InGaAl2S6 [R3, rhombohedral] / PBE / harmonic mean of the directional hole effective masses: 0.662 m_0
chromium(III) phosphide (CrP) [P6_3/mmc, hexagonal] / r²SCAN (remark: doubtful: it includes the strain energy of another functional's geometry) / ΔHf: -0.39 eV atom⁻¹ [lab value: CrP (Pnma): formation enthalpy -124 kJ/mol (give or take 0.044, at 298 K, by chemical transport)]
Hf2WVO8 [C2/m, monoclinic] / PBE / cell parameter a: 9.606 Å / lattice constant b: 6.269 Å / unit-cell parameter c: 4.802 Å / crystallographic density Dx: 8.267 g/cm3 / avg. NN distance rNN: 2.002 Å / angle between the a and c axes of the conventional cell: 90.65 degrees
SnCSi2O8 [C2, monoclinic], biaxially strained by -1.5% in the (010) plane / PBE / distance from Sn to its farthest first-shell neighbor: 1.993 Å / out-of-plane strain normal to (010): 0.761 %
corundum-type dirhodium trioxide, biaxially strained by +1% in the (0001) plane / r2SCAN+D3(BJ) (remark: without LO-TO splitting) / highest phonon wavenumber at q = 0 (without LO–TO splitting): 625 cm^-1
ZrNbF6 [Fm-3m, cubic], biaxially strained by +0.5% in the (111) plane / PBE / cell parameter a: 8.362 Å / crystallographic density Dx: 3.387 g/cm3 / avg. NN distance rNN: 2.085 Å / minimum first-shell distance around Zr: 2.083 Å / distance from Zr to its farthest first-shell neighbor: 2.083 Å / out-of-plane strain normal to (111): -0.910 %
Sc2Ge2S5 [P-3m1, trigonal] / rev-vdW-DF2 / ΔHf: -1.26 eV atom⁻¹
ordered InAs0.4Sb0.6 [R3m, rhombohedral] / PBEsol / ΔHf: -0.11 eV atom⁻¹
KMgSb [P4/nmm, tetragonal], (001)-plane biaxial strain: -4.5%, cell clamped out of plane / LDA / electron band mass: 0.31 m_0
Fe2Co4InSb [R-3m] / PBE / polycrystalline shear modulus in the Voigt-Reuss-Hill approximation: 56.63 GPa / Young's modulus E in the Hill approximation: 151.6 GPa / elastic stiffness constant C11: 250.2 GPa / elastic stiffness constant C12: 116.3 GPa / elastic stiffness constant C13: 98.53 GPa / elastic stiffness constant C33: 276.1 GPa
RhCo2Ni [P4/mmm, tetragonal] / r²SCAN / total magnetic moment per atom: 1.37 μB/atom
TiSTe, sheet, +2% biaxial strain in its plane / PBE+SOC (remark: doubtful) / D(E) averaged from about 0.2 eV below to about 0.2 eV above EF: 0.336 states/eV per atom
Ba2SrTi3O9 [Cmmm, orthorhombic] / AM05 (remark: doubtful: it includes the strain energy of another functional's geometry) / ΔHf: -3.36 eV atom⁻¹
Ga2MnGeTe5 [P3m1, trigonal] / LDA / D(E) averaged from about 0.2 eV below to about 0.2 eV above EF: 0.503 states/eV per atom / spin polarization around the Fermi energy: -13.07 % / largest atomic spin magnetic moment: 3.317 Bohr magnetons
HfSn2GeO8 [Cmm2, orthorhombic], uniaxial [100] strain of +3% / r²SCAN / harmonic mean of the directional hole effective masses: 1.607 m_0
W3MoS4Se4 [Pm, monoclinic], uniaxial [010] strain of -0.75% / GFN1-xTB (tight binding) / volume per atom: 17.9 Å³ per atom
Sn3S5Se [P3m1, trigonal] / r2SCAN+D3(BJ) / volume per atom: 23.5 Å³ per atom
CsRb2Co2F9 [P6_3/mmc, hexagonal] / r²SCAN / total magnetic moment per atom: 0.57 μB/atom
Hf3S4Se2 [P3m1] / r2SCAN+rVV10 (remark: doubtful: it includes the strain energy of another functional's geometry) / ΔHf: -1.77 eV atom⁻¹
ordered Mg0.25Zn0.75O [P3m1, trigonal], uniaxial [0001] strain of +4.5% / PBEsol / average strain perpendicular to the loading direction: -1.364 %
ordered Hf0.6Zr0.4S2, 2D form, uniaxial ε = +1% along the shortest lattice translation / RPBE (remark: doubtful) / electron band mass: 0.55 m_0
tin(II) oxide (SnO), 2D form, εyy = +2.25%, other strain components zero, y in-plane and ⊥ shortest lattice vector / PET-OMat-S (machine-learned potential) / strain-induced change in total energy: 2.085 meV atom⁻¹ / in-plane uniaxial stress (+ tensile, − compressive): 0.800 N/m
HfWC2 [R-3m, rhombohedral] / r²SCAN / computed band gap: 0.00 eV
BaAl4 [I4/mmm, tetragonal], under 2 GPa pressure / r²SCAN / volume per atom: 22.8 Å³ per atom
HfNbN2 [C2/m] / PBEsol / ΔHf: -1.40 eV atom⁻¹
MgCdSnGeO6 [R3, rhombohedral], biaxially strained by +3% in the (0001) plane / vdW-DF-cx / harmonic mean of the directional hole effective masses: 1.984 m_0 / strain-induced change in total energy: 20.39 meV atom⁻¹ / direction-averaged in-plane stress σip (positive for tension): 9.239 GPa
Ca2SO [P4/mmm, tetragonal] / r2SCAN+rVV10 / computed Eg^dir: 2.720 eV
hafnium chloronitride (HfNCl) [R-3m, rhombohedral] / optB88-vdW (remark: without LO-TO splitting) / highest phonon wavenumber at q = 0 (without LO–TO splitting): 618 cm^-1 [lab value: highest zone-centre phonon 633 cm⁻¹ (Raman spectroscopy)]
ordered In0.25Al0.75As [Cm, monoclinic], uniaxial [001] strain of +1% / PBEsol / distance from In to its farthest first-shell neighbor: 2.626 Å / average strain perpendicular to the loading direction: -0.262 %
FeCoO4, 2D form / PBEsol / total magnetic moment per atom: 0.50 μB/atom
LiCuH2 [P4/mmm, tetragonal] / PBE / volume per atom: 7.3 Å³ per atom
NiPS4 [C2/m, monoclinic] / optB88-vdW / total magnetic moment per atom: 0.07 μB/atom